## rutile (TiO2)
PBEsol results
E_form: -3.1 eV per atom
lab value: formation enthalpy = -944 kJ/mol, or -3.2613 eV/atom (rutile, 298.15 K)

## Ti4Al2Sn5Ge [Cm, monoclinic]
r2SCAN results
E_form: -0.2 eV per atom

## MnNiSe2O8 [P-3m1]
HSE06 results
remark: not the ground state
E_form: -1.0 eV per atom

## BaSrCo4C4 [I422, tetragonal]
MACE-MPA-0 (machine-learned potential) results
E_form: 0.1 eV per atom

## WMoAuAl5 [Pmm2, orthorhombic]
WC results
E_form: -0.3 eV per atom

## Ru2Ni2Cu2AlGa [P4mm, tetragonal]
PBEsol results
E_form: -0.1 eV per atom

## CdZn4S2Se3 [R3m, rhombohedral]
HSE06 results
E_form: -0.9 eV per atom

## ScTiTaO6 [P-31c]
HSE06 results
E_form: -3.3 eV per atom

## Sn2HgZnS4 [R3m, rhombohedral]
MACE-MPA-0 (machine-learned potential) results
E_form: -0.3 eV per atom

## Ga2AlSbSe3 [Cm, monoclinic]
HSE06 results
E_form: -0.6 eV per atom

## GaVSe4 [Pnc2, orthorhombic]
PBEsol results
E_form: -0.4 eV per atom

## Y3Co3Ge [Cmcm, orthorhombic]
PBEsol results
E_form: -0.4 eV per atom

## SnGe3Pb10 [R3m]
r2SCAN results
E_form: 0.2 eV per atom

## Sn6BiAs [R3m, rhombohedral]
LDA results
remark: doubtful: it includes the strain energy of another functional's geometry
E_form: 0.0 eV per atom

## Rh3CuAl2 [P3m1, trigonal]
r2SCAN results
E_form: -0.4 eV per atom

## Bi2S3 [P2_1/c, monoclinic]
r2SCAN results
remark: doubtful: it includes the strain energy of another functional's geometry
E_form: -0.3 eV per atom
lab value: Bi2S3 (Pnma): formation enthalpy = -143.1 kJ/mol (298 K, tabulated standard enthalpy of formation)

## TiNb3Se8 [P-3m1]
LDA results
E_form: -0.9 eV per atom

## NbNiSi [Pnma, orthorhombic]
r2SCAN results
E_form: -0.8 eV per atom

## Cr2PdB2 [Immm, orthorhombic]
vdW-DF-cx results
remark: not the ground state; doubtful: it includes the strain energy of another functional's geometry
E_form: -0.2 eV per atom

## Y2ZrO3 [P-3m1, trigonal]
optB86b-vdW results
remark: doubtful: it includes the strain energy of another functional's geometry
E_form: -2.9 eV per atom

## Co2Cu7Sn3 [Imm2]
r2SCAN results
E_form: 0.1 eV per atom

## ScAu6Zn [P4/mmm, tetragonal]
vdW-DF-C09 results
remark: doubtful: it includes the strain energy of another functional's geometry
E_form: -0.3 eV per atom

## TiTaCo4Ir2 [Pmm2, orthorhombic]
r2SCAN results
remark: doubtful
E_form: -0.3 eV per atom

## WAl3 [I4/mmm]
r2SCAN results
E_form: -0.1 eV per atom